{"formula": "silica", "sg": "No. 155", "case": "at 10 GPa", "xc": "OFR2", "calculated minimum direct band gap [eV]": 5.269, "measured": "SiO2 (P42/mnm) at ambient pressure: optical gap 8.75 eV (single crystal, 290 K, optical absorption threshold)"}
{"formula": "Ba2SrS3", "sg": "Immm", "xc": "r2SCAN meta-GGA", "calculated minimum direct band gap [eV]": 2.785}
{"formula": "Cl6NiSr", "sg": "No. 166", "xc": "r2SCANh", "calculated minimum direct band gap [eV]": 1.063}
{"formula": "LiNSeTh", "sg": "No. 166", "case": "applied [11-20]–[1-100] shear of +2.25%", "xc": "PBE0-1/3", "calculated minimum direct band gap [eV]": 4.156, "ΔE vs. the undeformed cell [meV/atom]": 1.394, "τ [GPa]": 1.051}
{"formula": "As4BeCdGe2", "sg": "No. 82", "xc": "HSE06 hybrid DFT", "calculated minimum direct band gap [eV]": 1.106}
{"formula": "Mg5O6Zn", "sg": "No. 187", "case": "-1% isotropic strain within the (11-20) plane", "xc": "DFT (PBEsol)", "calculated minimum direct band gap [eV]": 2.833}
{"formula": "half-Heusler RhSnTa", "case": "+4.5% isotropic strain within the (001) plane", "xc": "PBE0", "calculated minimum direct band gap [eV]": 2.174}
{"formula": "ordered Sc0.5Al0.5N", "sg": "No. 166", "xc": "HSE06 hybrid DFT", "calculated minimum direct band gap [eV]": 2.688}
{"formula": "Cd2Zn2SeTe3", "sg": "P3m1", "xc": "HSE06 hybrid DFT", "calculated minimum direct band gap [eV]": 1.049}
{"formula": "In5Al2P4As3", "sg": "R3m", "case": "on the lattice of Ga5Al2P4As3", "xc": "DFT (PBEsol)", "calculated minimum direct band gap [eV]": 1.280}
{"formula": "cadmium selenide", "sg": "No. 59", "xc": "HSE06 hybrid DFT", "calculated minimum direct band gap [eV]": 1.593, "measured": "CdSe (hexagonal, P63mc): band gap 1.74 eV"}
{"formula": "HgS4Te2Zn5", "sg": "No. 146", "case": "applied [11-20]–[0001] shear of +1.5%", "xc": "SCAN0", "calculated minimum direct band gap [eV]": 2.320}
{"formula": "IrPSb", "sg": "No. 14", "case": "+3% isotropic strain within the (001) plane", "xc": "DFT-LDA", "calculated minimum direct band gap [eV]": 0.799}
{"formula": "Ca2LaTaO6", "sg": "R-3", "xc": "HSE06 hybrid DFT", "calculated minimum direct band gap [eV]": 5.537}
{"formula": "MgPb2S5Zn2", "sg": "No. 160", "xc": "GW (G0W0@PBEsol)", "calculated minimum direct band gap [eV]": 1.758}
{"formula": "SnSi3", "sg": "P2/m", "xc": "TASK", "calculated minimum direct band gap [eV]": 0.591}